DFT results

| crystal | symmetry | experiment | theory | calculated band gap E_g [eV] |
|---|---|---|---|---|
| Zn3Te2Se | Cc | - | HSE06 | 2.22 |
| monoclinic zinc metaarsenite (ZnAs₂O₄) | P2₁/c, no. 14 | - | HSE06 | 4.84 |
| tetragonal magnesium cadmium tin phosphide (MgCdSn₂P₄) | I4̄, no. 82 | - | HSE06 | 1.69 |
| Ag4Ga3Ru(SO4)8 | C2/m | - | r²SCANh | 1.97 |
| tetragonal Hg₇Mg₈PbS₃₂Zn₁₆ | P4̄2m, no. 111 | - | r²SCANh | 1.90 |
| tetragonal lead hafnium titanium oxide (Pb₂HfTiO₆) | I4mm, no. 107 | - | DD-r²SCANH with spin-orbit coupling | 3.57 |
| K3Zn2F7 | I4/mmm | - | HSE06 | 6.63 |
| tetragonal O₆Sr₂TeZn | I4/m, no. 87 | O6Sr2TeZn (C2/m): band gap 4.14 eV (powder, 298 K, diffuse reflectance) | HSE06 | 3.46 |